Calculated properties

crystal & symmetry & functional & result & lab value \\
\hline
Ba$_3$SnAs$_3$ & Pnma & r2SCAN+rVV10 & mean energy of the filled arsenic 4s states measured from the Fermi level -10.52 eV; 4p orbital population per As atom (occupied states) 4.5; mean energy of the filled arsenic 4p states measured from the Fermi level -2.35 eV & - \\
TaCuGa & I4/mmm & DFT-r2SCAN & N(E$_F$) with SOC 0.38 per eV per atom & - \\
YNbCo$_2$Sb$_2$ & Pmn2$_1$ & DFT-r2SCAN & electron density-of-states effective mass 2.7 m₀; conduction band effective density of states N$_c$ at 300 K 1.1e+20 cm⁻³; energy separation to the next conduction band 0.00 eV; hole effective mass 2.4 m₀; hole DOS effective mass 4.6 m₀; valence band effective density of states N$_v$ at 300 K 2.4e+20 cm⁻³ & - \\
C$_{17}$H$_{14}$O$_5$S & P$\bar{1}$ & r2SCAN + spin-orbit coupling & spin splitting ΔE$_{VB}$ 0.00 meV; linear-in-k valence-band spin-splitting parameter 0.00 eV Å; SOC-induced conduction-band spin splitting 0.00 meV; conduction-band spin-splitting constant α 0.00 eV Å & - \\
ScMnCu$_4$Ga$_2$ & P4/mmm & DFT-r2SCAN & electronic DOS at the Fermi energy 0.29 per eV per atom & - \\
Ta$_3$Mo$_3$B$_4$ & Amm2 & DFT-r2SCAN & B–B nearest-neighbor distance 1.88 Å; NN Mo–B separation 2.39 Å; NN Ta–B separation 2.41 Å & - \\
TaIrSi & F$\bar{4}$3m & DFT-r2SCAN & volume 17.3 Å³ per atom & TaIrSi (Pnma): volume = 14.64 Å³/atom (diffraction) \\
BaAg6Zn2 & P4/mmm & DFT-r2SCAN & Ba 5d PDOS at E$_F$ (states/eV/Ba atom) 0.92; Ag 4d PDOS at E$_F$ (states/eV/Ag atom) 0.039; Zn 3d PDOS at E$_F$ (states/eV/Zn atom) 0.008 & - \\
HoRhIn & P$\bar{6}$2m & DFT-r2SCAN & volume 20.8 Å³ per atom & volume = 20.72 Å³/atom (diffraction) \\
RbIn(PO4)(OH) & P43212 & DFT-r2SCAN & NN H–O separation 0.97 Å; NN P–O separation 1.54 Å; NN In–O separation 2.13 Å; NN Rb–O separation 2.77 Å & - \\
LaAlTe$_3$ & C2/m & r2SCAN+rVV10 & electron band mass 0.68 m₀ & - \\
PbCoBr$_4$ & Cmcm & r2SCAN+U+rVV10 & average volume of lead atoms by Bader partitioning 25.7 Å3; average volume of cobalt atoms by Bader partitioning 14.2 Å3; average volume of bromine atoms by Bader partitioning 37.9 Å3 & - \\
Rh$_2$GeSi & P2$_1$/m & DFT-r2SCAN & 46 component of the elastic stiffness tensor in Voigt notation -3.0 GPa & - \\
Ti4Ir5Ga & P4/mmm & DFT-r2SCAN & free-carrier plasma frequency 5.16 eV; Fermi-surface rms average of v$_F$ 4.51 ×10⁵ m/s; ρλ 9.43 ×10⁻¹⁶ Ω m²; min. plasma freq. 5.08 eV; maximum plasma frequency 5.31 eV; resistivity × MFP along the best axis 9.17 ×10⁻¹⁶ Ω m² & - \\
K$_4$CeY$_3$S$_8$ & R$\bar{3}$m & r2SCAN+rVV10 & V$_{zz}$(Y) 2.15 ×10²¹ V/m²; quadrupole asymmetry parameter for yttrium 0.26 & - \\
Hf$_5$In$_3$B & P6$_3$/mcm & DFT-r2SCAN & R at λ = 450 nm 49 %; R at λ = 550 nm 49 %; R at λ = 633 nm 53 %; R at λ = 650 nm 54 % & - \\